First-principles data

Q: What does DFT (PBEsol) give for Cr3S4-type triiron tetraselenide (ferromagnetic)?
A: The density of states within about 0.4 eV of the Fermi level is 0.928 states/eV per atom, the spin polarisation near the Fermi level is -37.89 % and the largest spin moment on one atom is 1.809 μB.
In the lab, Fe3Se4 (monoclinic Cr3S4 type, C2/m) shows an ordered moment of 2.27 μB (powder, for Fe, 4.2 K, neutron diffraction).

Task: estimate the rVV10 result for C3 Ge1 Si4 in P3m1.
Answer: formation energy 0.05 eV per atom

Q: What does PBE+D3(BJ) give for C2 N2 S2 Sr1 in C2/c (-2.4% uniaxial strain parallel to [010])?
A: The computed band gap is 3.70 eV.

Q: What does DFT (PBE) give for KBBF (KBe2BO3F2) in R32 (-0.75% biaxial strain in the (0001) plane)?
A: The computed band gap is 6.01 eV.
In the lab, unstrained KBe2BO3F2 (R32) shows an optical gap of 8.43 eV (UV absorption edge).

Q: What does DFT-LDA give for Al1 Co1 Cu1 in F4̄3m (remark: doubtful)?
A: The formation energy is 0.20 eV per atom.

Q: What does DFT-LDA give for Al3 As5 In3 P1 in P3m1?
A: The electron effective mass is 0.05 electron masses.

Task: estimate the PET-MAD-S 1.6 (machine-learned potential) result for Pb2 S6 Sn1 Ti1 in Fm3̄m (remark: doubtful: it includes the strain energy of another functional's geometry).
Answer: formation energy -0.58 eV per atom

Q: What does MACE-MPA-0 (machine-learned potential) give for cubic perovskite lanthanum gallium oxide?
A: The lowest optical phonon at the zone centre (negative if imaginary) is 36.78 cm⁻¹.

Task: estimate the DFT (PBE) result for ordered Sc₀.₅Ga₀.₅N in P3m1 (biaxially strained by -2% in the (112̄0) plane).
Answer: strain normal to the (11-20) plane 1.948 %

Q: What does PBE+D3(BJ) give for ordered HgGaS₀.₅Se₁.₅ in P3m1 (lattice fixed to that of In₂Ga₂SSe₃)?
A: The mean distance to the nearest neighbour is 2.557 Å and the mean distance from the Hg site to its 4 nearest neighbours is 2.677 Å.

Q: What does r2SCAN meta-GGA give for ordered In₀.₂₅Al₀.₇₅As in P2/m?
A: The density of states within about 0.2 eV of the Fermi level is 0.220 states/eV per atom.

Q: What does r2SCAN meta-GGA give for NbTaSi2 in Pmm2 (at 2.5 GPa)?
A: The lattice constant a is 4.625 Å, the lattice constant b is 7.481 Å, the lattice constant c is 7.117 Å, the density is 8.902 g/cm³ and the mean distance to the nearest neighbour is 2.579 Å.

Q: What does HSE06@PBE give for Si5 Sn1 in Imm2 (biaxially strained by -1% in the (001) plane)?
A: The computed smallest direct gap is 1.126 eV.

Q: What does WC give for vacancy-ordered double perovskite dicesium tin hexaiodide (biaxially strained by -1% in the (001) plane) (remark: without LO-TO splitting)?
A: The highest zone-center phonon is 164 cm⁻¹.

Task: estimate the GFN1-xTB (tight binding) result for Ge1 N4 Si2 in Pm (biaxially strained by -2.25% in the (010) plane).
Answer: volume 11.4 Å³ per atom

Task: estimate the rev-vdW-DF2 result for NbWTe4 in P-6m2 (-0.5% uniaxial strain along [1-100]).
Answer: computed band gap 0.00 eV

Task: estimate the GFN1-xTB (tight binding) result for ordered Si₀.₅Sn₀.₅ in Cm.
Answer: volume 27.0 Å³ per atom

Task: estimate the r2SCAN meta-GGA result for gallium mononitride (biaxially strained by +1.2% in the (112̄0) plane).
Answer: energy relative to the unstrained cell 3.550 meV/atom and mean in-plane stress, positive in tension 4.609 GPa

Q: What does DFT (PBE) give for ordered Ta₀.₅Nb₀.₅W in F4̄3m (6 GPa)?
A: The computed band gap is 0.00 eV.

Q: What does rigid-ion Morse (force field) give for Ba1 O9 Sn3 Sr2 in P3̄m1?
A: The elastic constant C44 is 92.20 GPa, the Poisson's ratio (Hill average) is 0.251, the longitudinal speed of sound in a polycrystal is 6.490 km/s, the transverse speed of sound in a polycrystal is 3.740 km/s and the elastic Debye temperature is 517.2 K.

Q: What does DFT (PBEsol) give for Ca2TiMnO6 in Fm-3m (on the lattice of Sr2TiMnO6)?
A: The bulk modulus is 159 GPa.

Q: What does PET-OMat-S (machine-learned potential) give for ordered InP₀.₆As₀.₄ in R3m (biaxially strained by -1.2% in the (0001) plane)?
A: The volume is 27.2 Å³ per atom.

Q: What does PET-OMat-S+D3(BJ) (machine-learned potential) give for Bi6 Pb1 S10 in R3̄m?
A: The elastic constant C44 is 19.67 GPa.

Task: estimate the LAK result for C1 Cr1 N1 Ti1 in Cm (+3.6% strain along the [010] axis, no transverse cell relaxation).
Answer: density of states within about 0.4 eV of the Fermi level 0.091 states/eV per atom, largest spin moment on one atom 2.630 μB, energy relative to the unstrained cell 20.08 meV/atom and uniaxial stress, positive in tension 17.52 GPa